{"compound": "orthorhombic dicadmium stannate", "space_group": "Pbam", "system": "+2.4% (100) biaxial strain", "method": "DFT-HSE06", "lattice parameter a [Å]": 5.464, "lattice parameter b [Å]": 10.21, "length of lattice vector c [Å]": 3.271, "theoretical density [g/cm^3]": 7.416, "⟨dNN⟩ [Å]": 2.122, "shortest bond length from Cd to its first coordination sphere [Å]": 2.228, "measured": "Cd2SnO4 (Pbam): a = 5.546, b = 9.888, c = 3.193 Å (diffraction, on the paper's own axes)"}
{"compound": "NaHf2N3", "space_group": "P-3m1", "system": "+1% biaxial strain in the (0001) plane", "method": "vdW-DF3-opt2", "V/N [Å³/atom]": 12.8}
{"compound": "Lu10CuAu", "space_group": "I4/mmm", "system": "+1.2% uniaxial strain along [001]", "method": "PET-OMAD-S (machine-learned potential)", "V/N [Å³/atom]": 25.0}
{"compound": "rhombohedral In4 S1 Se3", "space_group": "R3m", "system": "at p = 1 GPa", "method": "rVV10", "remark": "without LO-TO splitting", "maximum zone-center phonon frequency (no LO-TO splitting) [1/cm]": 252}